{"formula": "Nb5Ti2", "sg": "C2/m, No. 12", "xc": "r2SCAN", "magnetic moment [μB/atom]": 0.00}
{"formula": "RaAs8", "sg": "P-1, No. 2", "xc": "r2SCAN", "magnetic moment [μB/atom]": 0.00}
{"formula": "Sc2Ba2O5", "sg": "Pbam, No. 55", "xc": "r2SCAN", "magnetic moment [μB/atom]": 0.00}
{"formula": "TcNiBi2O6", "sg": "C2/c, No. 15", "xc": "r²SCAN+U", "remark": "the magnetic order is undecided", "magnetic moment [μB/atom]": 0.10}
{"formula": "ZnCd3Se4", "sg": "I-42m, No. 121", "xc": "r²SCAN+rVV10", "magnetic moment [μB/atom]": 0.00}
{"formula": "Pd2Se", "sg": "Pnma", "xc": "r²SCAN+rVV10", "magnetic moment [μB/atom]": 0.00}
{"formula": "Pr3GeN", "sg": "Pm-3m", "xc": "r²SCAN+rVV10", "remark": "4f moments left out", "magnetic moment [μB/atom]": 0.00}
{"formula": "PdTe2", "sg": "P-3m1, No. 164", "xc": "r²SCAN+rVV10", "magnetic moment [μB/atom]": 0.00}
{"formula": "Cu2CdGeTeSe3", "sg": "Cm", "xc": "r²SCAN+rVV10", "magnetic moment [μB/atom]": 0.00}
{"formula": "cubic Laves phase Os2La", "xc": "r2SCAN", "magnetic moment [μB/atom]": 0.00}
{"formula": "GaV2TiC2", "sg": "P6_3/mmc, No. 194", "xc": "r2SCAN", "magnetic moment [μB/atom]": 0.00}
{"formula": "Pb(HCO2)2", "sg": "P212121", "xc": "r²SCAN+rVV10", "magnetic moment [μB/atom]": 0.00}
{"formula": "Ga4SrO7", "sg": "C2/c, No. 15", "xc": "r²SCAN+rVV10", "magnetic moment [μB/atom]": 0.00}
{"formula": "AgPSe", "sg": "Pnma", "xc": "r²SCAN+rVV10", "magnetic moment [μB/atom]": 0.00}
{"formula": "M-TaTbO4", "xc": "r2SCAN", "remark": "4f moments left out", "magnetic moment [μB/atom]": 0.00}
{"formula": "BaSiO3", "sg": "R-3m", "xc": "HSE06", "magnetic moment [μB/atom]": 0.00}
{"formula": "Sc11Se12", "sg": "Cmmm, No. 65", "xc": "r2SCAN", "magnetic moment [μB/atom]": 0.00}
{"formula": "Na5AuAs2", "sg": "P63/mmc", "xc": "r²SCAN+rVV10", "magnetic moment [μB/atom]": 0.00}
{"formula": "FeLa2O6", "sg": "P-1, No. 2", "xc": "r2SCAN", "magnetic moment [μB/atom]": 0.00}
{"formula": "TaCu2LiSe4", "sg": "P-42m, No. 111", "xc": "HSE06", "magnetic moment [μB/atom]": 0.00}
{"formula": "BaRb2O2", "sg": "P2_1/c, No. 14", "xc": "r²SCAN+rVV10", "magnetic moment [μB/atom]": 0.00}
{"formula": "Hg2La", "sg": "P6/mmm, No. 191", "xc": "rev-vdW-DF2", "magnetic moment [μB/atom]": 0.00}
{"formula": "Fe7Ge", "sg": "I4/mmm", "xc": "r2SCAN", "magnetic moment [μB/atom]": 2.32}
{"formula": "CsCl-type MgRh", "sg": "Pm-3m", "xc": "r²SCAN+rVV10", "magnetic moment [μB/atom]": 0.00}
{"formula": "SnTi9O20", "sg": "C2/m, No. 12", "xc": "HSE06", "magnetic moment [μB/atom]": 0.00}
{"formula": "Zn3Al24O40", "sg": "Cm", "xc": "HSE06", "remark": "the magnetic order is undecided", "magnetic moment [μB/atom]": 0.03}
{"formula": "Ta2NiBa3O9", "sg": "P-3m1, No. 164", "xc": "r2SCAN", "magnetic moment [μB/atom]": 0.00}
{"formula": "Heusler Pd2MnAl", "sg": "Fm-3m", "xc": "r2SCAN", "remark": "the magnetic order is undecided", "magnetic moment [μB/atom]": 1.09}
{"formula": "PtBaLi2", "sg": "Pmmn, No. 59", "xc": "r2SCAN", "magnetic moment [μB/atom]": 0.00}
{"formula": "V2InO5", "sg": "C2/c, No. 15", "xc": "r2SCAN", "magnetic moment [μB/atom]": 0.38}
{"formula": "In2Mg2Se4S", "sg": "P-3m1, No. 164", "xc": "vdW-DF3-opt2", "magnetic moment [μB/atom]": 0.00}
{"formula": "CoFe4SiB2", "sg": "I4/mcm, No. 140", "xc": "r2SCAN", "magnetic moment [μB/atom]": 1.26, "experiment": "CoFe4SiB2 (alloy, tetragonal Cr5B3 type, I4/mcm): saturation moment per atom 0.905 μB (5 K, SQUID magnetometry)"}